HSE06 run on hexagonal yttrium indate in #185 finished: volume = 14 Å³ per atom [experimental value: volume 13.86 Å³/atom (diffraction)]